## Hf₄InPtN₂ in P6̄m2, #187
BEEF-vdW results
volume: 16 Å³/atom

## SnGeS4 in P-42c
r²SCAN results
volume: 26 Å³/atom

## TiNbSi₂As₂ in P4mm, #99
r²SCAN+SOC results
volume: 16 Å³/atom

## BaSiSe₃ in C2/m, #12
r²SCAN-L results
volume: 29 Å³/atom

## CsKSb₂O₄ in C2, #5
SevenNet-0 (machine-learned potential) results
volume: 23 Å³/atom

## ZnSiN2 in R-3m, +1% uniaxial strain along [0001]
PET-OMat-S (machine-learned potential) results
volume: 9 Å³/atom

## CuNbF₆ in Fm3̄m, #225
PBE0 results
volume: 18 Å³/atom

## TlInZnSiTe₄ in I222, #23, +1.5% uniaxial strain along [100]
r²SCAN results
volume: 31 Å³/atom

## Ba₂Ca₆ZnAg₃ in I4mm, #107
PBEsol results
volume: 32 Å³/atom

## Ga₃AlPAs₃ in R3m, #160
PBEsol results
volume: 22 Å³/atom

## Cd₄SnS₃Se₂ in Imm2, #44
r²SCAN results
volume: 22 Å³/atom

## BaMgTl₂Cl₆ in R3̄, #148
GAM results
volume: 32 Å³/atom

## Rh₂CuV in Fm3̄m, #225
PBEsol results
volume: 13 Å³/atom

## Ga₅P₄Sb in I4̄m2, #119
optB88-vdW results
volume: 23 Å³/atom

## Tl₄Au₄Se₂TeS in Imm2, #44
r²SCAN+SOC results
volume: 30 Å³/atom

## SiGe₇ in P4̄m2, #115, -3% uniaxial strain along [110]
Tersoff (force field) results
volume: 22 Å³/atom

## Sb2O2S in C2/c
SevenNet-l3i5 (machine-learned potential) results
remark: doubtful: it relaxed to a cell whose proportions differ from the given one's by over 8%
volume: 21 Å³/atom

## Sr2BiCl2 in I4/mmm
PBEsol results
volume: 31 Å³/atom

## MgSnO3 in P21/m
LDA results
volume: 13 Å³/atom

## ZrTiC in P6̄2m, #189
r²SCAN results
volume: 13 Å³/atom

## VGaFe2 in P4/mmm
r²SCAN results
volume: 11 Å³/atom

## BeCdZn₂Se₄ in Pmm2, #25
PET-OMat-S (machine-learned potential) results
volume: 23 Å³/atom

## BaSrAsI in R3m, #160
PBEsol results
volume: 37 Å³/atom

## Mg₂SiGeSb₄ in I4̄, #82
AM05 results
volume: 31 Å³/atom

## ZrNb₂ in Fmmm, #69
vdW-DF3-opt2 results
volume: 19 Å³/atom

## Ga2SSe2 in Imm2
r²SCAN results
volume: 24 Å³/atom

## MgSe2 in C2/m
PET-OMat-S (machine-learned potential) results
volume: 25 Å³/atom

## In₄Se₃S₃ in Cm, #8
HSE06+D3(BJ) results
volume: 23 Å³/atom

## Cu2ZnSiSe4 in I-42m
PET-MAD-S 1.6 (machine-learned potential) results
volume: 21 Å³/atom

## Si₃MoRu₂ in P4/mmm, #123
SevenNet-0 (machine-learned potential) results
volume: 13 Å³/atom

## indium monobromide in Cmcm, #63
LDA results
volume: 29 Å³/atom
expt.: volume 32.67 Å³/atom (diffraction)

## TaVRh2 in P4/mmm
HSE06 results
volume: 14 Å³/atom